Computed values

## Pb2ZnF6 (P31c)
PBEsol results
formation energy from the elements: -2.29 eV atom⁻¹

## Cs2Pt2CrS4 (Cmcm, no. 63)
PBE results
formation energy from the elements: -0.78 eV atom⁻¹

## Sr2Pb (Fm-3m, no. 225)
r2SCAN results
formation energy from the elements: -0.69 eV atom⁻¹

## LiBeH3 (P21, no. 4)
r2SCAN results
formation energy from the elements: -0.25 eV atom⁻¹

## ordered K0.5Li0.5OsO3 (C2/m, no. 12)
r2SCAN results
formation energy from the elements: -1.46 eV atom⁻¹

## ordered Cs0.75Li0.25Sn (Pmmn, no. 59), NSP calculation
r2SCAN results
formation energy from the elements: -0.41 eV atom⁻¹

## anticuprite Cd(CN)2
r2SCAN results
formation energy from the elements: 0.34 eV atom⁻¹
lab value: Cd(CN)2 (Pn-3m): formation enthalpy = 38.8 kcal/mol (298 K)

## Mn2Ge (I4/mmm, no. 139)
r2SCAN results
formation energy from the elements: -0.16 eV atom⁻¹

## Cr3GeC (Cmcm), no spin
r2SCAN results
formation energy from the elements: 0.12 eV atom⁻¹

## CaBe2As2 (P-3m1, no. 164)
r2SCAN results
formation energy from the elements: -0.76 eV atom⁻¹

## KCd4Tl (Cmmm)
r2SCAN results
formation energy from the elements: -0.07 eV atom⁻¹

## Na3NpO4 (Fmmm, no. 69)
r2SCAN results
formation energy from the elements: -2.54 eV atom⁻¹

## SrCu2O2 (I-42d, no. 122)
r2SCAN results
formation energy from the elements: -1.47 eV atom⁻¹

## trisodium antimonate (Na3SbO4) (P2/c, no. 13)
r2SCAN results
formation energy from the elements: -1.83 eV atom⁻¹
lab value: Na3SbO4 (phase not stated): formation enthalpy = -352 kcal/mol (298 K)

## LaCd5Sb4 (P-3m1, no. 164)
r2SCAN results
formation energy from the elements: -0.34 eV atom⁻¹

## BaLaCuSe3 (Cmcm, no. 63)
r2SCAN results
formation energy from the elements: -1.87 eV atom⁻¹

## Fe3Sn2F13 (P-1)
PBE results
formation energy from the elements: -2.21 eV atom⁻¹

## 1T-germanium disulphide (P-3m1, no. 164), NSP calculation
HSE06+D3 results
formation energy from the elements: -0.31 eV atom⁻¹
lab value: GeS2 (P21/c): formation enthalpy = -125 kJ/mol (at 298 K, by fluorine bomb calorimetry)

## Rb2LiWCl6 (P-6m2, no. 187)
r2SCAN results
formation energy from the elements: -1.72 eV atom⁻¹

## U2Si (Cmcm), no spin
r2SCAN results
formation energy from the elements: -0.22 eV atom⁻¹

## MgCl2 (Pa-3)
r2SCAN+rVV10 results
formation energy from the elements: -2.13 eV atom⁻¹
lab value: MgCl2 (R-3m): formation enthalpy = -641.83 kJ/mol (298 K)

## LaPd2Ga3 (P6/mmm, no. 191)
r2SCAN results
formation energy from the elements: -0.80 eV atom⁻¹

## CaY4ON4 (I4/mmm, no. 139)
r2SCAN results
formation energy from the elements: -2.19 eV atom⁻¹

## AlB2-type titanium diboride (P6/mmm, no. 191)
r2SCAN results
formation energy from the elements: -1.11 eV atom⁻¹
lab value: formation enthalpy = -76.6 kcal/mol (298 K, recommended from two calorimetric studies)